Pb2FeAsO6 [Fm-3m, #225]
functional: MS1
remark: not the ground state
max. atomic spin moment m_s: 4.095 μ_B

RbBe4P3 [R-3m, #166]
functional: HSE06
calculated minimum direct band gap: 1.992 eV

RuF2Br2 [Cmmm, #65]
functional: optB88-vdW
remark: not the ground state
wavenumber of the lowest-lying optical phonon at the Brillouin zone centre (negative if imaginary): 81.96 cm⁻¹

ordered Sn1.5Si0.5Pb [P3m1, #156], using the Sn3Ge2Si cell parameters
functional: r2SCAN
density of electronic states g(E) within roughly 0.4 eV on either side of the Fermi level: 0.146 states/eV per atom

MgAgCl3 [R-3, #148]
functional: LDA
calculated minimum direct band gap: 2.787 eV

Ba2Zn7Cd [P-4m2], +2% uniaxial strain along [110]
functional: rSCAN
density of electronic states g(E) within roughly 0.2 eV on either side of the Fermi level: 0.653 states/eV per atom

Pb3Sb2O8 [C2/m, #12]
functional: TM
CBM effective mass: 0.41 m₀

ordered Hf0.5Ti1.5Sn [P-6m2, #187]
functional: PBEsol
calculated VBM–CBM gap: 0.00 eV

ordered Mg0.5Hg0.25Zn0.25Se0.25Te0.75 [Pm, #6]
functional: HSE06
mass density: 5.190 g/cc
mean nearest-neighbour distance: 2.640 Å

digadolinium carbide [R-3m, #166], -2% [0001] uniaxial strain
functional: PBEsol+SOC
net magnetic moment μ: 5.08 Bohr magnetons per atom
lab value: unstrained Gd2C (anti-CdCl2-type layered rhombohedral, R-3m): saturation moment per atom = 5.2 μB (single crystal, 2 K, vibrating sample magnetometry)

TiMo [Fd-3m, #227]
functional: HSE06
remark: doubtful
mean Fermi velocity ⟨v_F⟩: 4.833 10⁵ m/s

TiAl3N4 [Pm-3m], on the lattice of Al3InN4
functional: HSEsol
calculated VBM–CBM gap: 0.00 eV

InAl3PAs3 [Pmm2]
functional: GFN1-xTB (tight binding)
atomic volume: 22.8 A^3/atom

ScC3O6H3 [R3m, #160]
functional: PBEsol
CBM effective mass: 1.15 m₀

tetragonal triuranium silicide
functional: r2SCAN
mass density: 16.28 g/cc
mean nearest-neighbour distance: 2.860 Å
a: 5.955 Å
cell parameter along the c axis: 8.539 Å
minimum nearest-neighbour distance for U: 2.821 Å
lab value: density = 15.58 g/cm³ (body-centered tetragonal, X-ray diffraction), a = 6.029, c = 8.697 Å (U3Si type, body-centered tetragonal)

Y2MnZn4Ga3 [P-4m2, #115]
functional: PBEsol
wavenumber of the lowest-lying optical phonon at the Brillouin zone centre (negative if imaginary): 67.57 cm⁻¹

ordered Ba3Si0.5Ge0.5O [I-42m, #121]
functional: mBEEF
atomic volume: 31.0 A^3/atom

ScHI2 [R3m]
functional: PET-OMat-S+D3(BJ) (machine-learned potential)
atomic volume: 22.9 A^3/atom

BiAs2SbSe2Te4 [Pm, #6]
functional: LDA
calculated VBM–CBM gap: 0.22 eV

AgCNSe [Pnnm, #58]
functional: r2SCAN
calculated VBM–CBM gap: 2.32 eV

lithium hexafluorostannate [P321, #150]
functional: r2SCAN
atomic volume: 11.3 A^3/atom

CuO2F [C222_1, #20]
functional: HSE06+D3(BJ)
remark: doubtful
calculated VBM–CBM gap: 0.44 eV

FePt2Pd [Pmmm, #47]
functional: rVV10
atomic volume: 15.2 A^3/atom

MnPt5Co6 [Cmmm, #65]
functional: PET-OMat-S (machine-learned potential)
bulk modulus B_0: 175 GPa

ordered Zr0.5Ti0.5FeIrGa [I222, #23]
functional: r2SCAN
remark: doubtful: the gap is so narrow that the bands may be crossed or inverted
calculated VBM–CBM gap: 0.03 eV

FeIr2Ga [Fm-3m], at 6 GPa
functional: LAK
calculated VBM–CBM gap: 0.00 eV

VSn3Se8 [P-3m1, #164], -0.75% (0001) biaxial strain
functional: rev-vdW-DF2
net magnetic moment μ: 0.10 Bohr magnetons per atom

TiMoN2 [P63/mmc]
functional: PBEsol
single-crystal elastic constant C33: 746.7 GPa
single-crystal elastic constant C44: 236.9 GPa
Poisson's ratio (Voigt–Reuss–Hill average): 0.238
longitudinal wave velocity of the polycrystalline aggregate: 9.109 km/s
v_t (polycrystal): 5.341 km/s
θ_D^el: 828.3 K

Hf3FeIr2 [P4/mmm, #123], -2.4% (001) biaxial strain
functional: r2SCAN
remark: doubtful
density of electronic states g(E) within roughly 0.2 eV on either side of the Fermi level: 0.600 states/eV per atom

LuVNO [P4/mmm, #123], +4.5% (001) biaxial strain
functional: r2SCAN
max. atomic spin moment m_s: 2.431 μ_B
elastic strain energy: 56.52 meV/atom
avg. in-plane stress (+ = tension): 15.78 GPa

TaSiGe [P3112]
functional: r2SCAN+SOC
density of electronic states g(E) within roughly 0.2 eV on either side of the Fermi level: 0.324 states/eV per atom

tungsten mononitride [P6_3mc, #186], +0.8% (0001) biaxial strain
functional: PET-OMAD-S (machine-learned potential)
atomic volume: 10.1 A^3/atom
lab value: unstrained WN (P-6m2): volume = 10.23 Å³/atom (diffraction)